[HSE06] orthorhombic YGaAl3N5 in Imm2, No. 44, biaxial ε_∥ = +0.5%, (100) plane: calculated band gap = 3.19 eV
[HSE06] monoclinic TaTiC in Cm, No. 8: volume = 13.3 Å³ per atom
[r²SCAN] cubic Ca3GeO5 in P-43m, No. 215: volume = 14.3 Å³ per atom
[r²SCAN] tetragonal Sr2RuGaN in P4/mmm, No. 123: density of states within about 0.2 eV of the Fermi level = 0.412 states/eV per atom, Drude plasma energy (mean over directions) = 4.554 eV, Drude plasma energy (in the basal plane) = 4.538 eV, Drude plasma energy (along c) = 4.584 eV, resistivity times mean free path, ρλ (mean over directions) = 15.92 10⁻¹⁶ Ω m², resistivity times mean free path, ρλ (in the basal plane) = 16.47 10⁻¹⁶ Ω m²
[r²SCAN+SOC] hexagonal LuCuSi in P63mc, No. 186, (0001) in-plane biaxial strain of +3%, no out-of-plane cell relaxation: density of states within about 0.2 eV of the Fermi level = 0.149 states/eV per atom, energy relative to the unstrained cell = 26.07 meV/atom, mean in-plane stress, positive in tension = 7.598 GPa
[HSE12] Ag3SbO4 in P-43n, +1% uniaxial strain along [110]: energy relative to the unstrained cell = 0.142 meV/atom, uniaxial stress, positive in tension = 0.306 GPa
[r²SCAN+rVV10+SOC] orthorhombic Hf2CuAg in Cmm2, No. 35: density of states within about 0.4 eV of the Fermi level = 0.498 states/eV per atom
[PBEsol] chalcopyrite ZnGeP2 in I-42d, +1.12% shear strain between [100] and [001] (remark: without LO-TO splitting): highest zone-center phonon frequency = 387 cm⁻¹ [expt.: unstrained ZnGeP2 (I-42d): highest zone-centre phonon = 399 cm⁻¹ (optical phonon spectroscopy)]